DFT results

Formula, Symmetry, expt., Functional, Lattice parameter along the a axis [Å]
half-Heusler TiCoSb, F-43m, "a = 5.883 Å (C1b half-Heusler, X-ray powder diffraction)", vdW-DF3-opt2, 5.852